Calculated properties

Ti$_{3}$AgS$_{6}$(11-20) surface [R-3], 11.7 Å thick film | r2SCAN+D3(BJ)-ATM | computed band gap 0.00 eV
PtAl$_{4}$Ga [P4/mmm] | HISS | computed band gap 0.00 eV
In$_{2}$HfSe$_{3}$ [P2$_{1}$/m], 2D slab, 1 layer thick | hybrid DFT (HSE06) | computed band gap 1.02 eV
platinum disulphide [Pbca], 2D slab, 4-layer slab | sX-LDA | computed band gap 1.93 eV; vs experiment: PtS2 (1T layered, P-3m1): band gap = 1.03 eV (few layers, film, 3.8 nm, 77 K, STS)
Ge$_{6}$As$_{4}$SbP [Cm] | HSE06+D3 | computed band gap 0.93 eV
Ti$_{6}$CoCu$_{5}$(010) surface [Cmm2], 12.9 Å thick film | DFT-PBEsol | computed band gap 0.00 eV
Cu$_{2}$InFeSe$_{4}$(100) surface [I-42m], 14.1 Å thick film | hybrid DFT (HSE06) | computed band gap 0.00 eV
Rh$_{6}$NiAl$_{5}$(010) surface [Cmmm], 6.3 Å thick film | PBEsol+DMFT | computed band gap 0.00 eV
Sb4STe5 [Cm], sheet, 1 layer | HSEsol | computed band gap 0.99 eV
NiAg$_{2}$Al$_{4}$(100) surface [I4mm], 7.1 Å thick film | DFT-PBEsol | computed band gap 0.00 eV
Sc$_{3}$ZnAl$_{2}$(110) surface [P4/mmm], 9.3 Å thick film | DFT (r2SCAN) | computed band gap 0.00 eV
scandium orthotantalate(100) surface [Pmn2$_{1}$], 7.8 Å thick film | rMS-RPBEl | computed band gap 4.91 eV
potassium hexachloroniobate(IV) [P-3m1] | HISS+SOC | computed band gap 0.00 eV
Sr$_{2}$Rh [Fm-3m] | DFT-PBEsol | computed band gap 0.00 eV
Cs$_{2}$Pb$_{2}$STe$_{2}$(010) surface [C2/m], 13.1 Å thick film | hybrid DFT (HSE06) | computed band gap 1.47 eV
Ti$_{3}$RhPt$_{2}$(101) surface [P4/mmm], 10.9 Å thick film | HISS | computed band gap 0.00 eV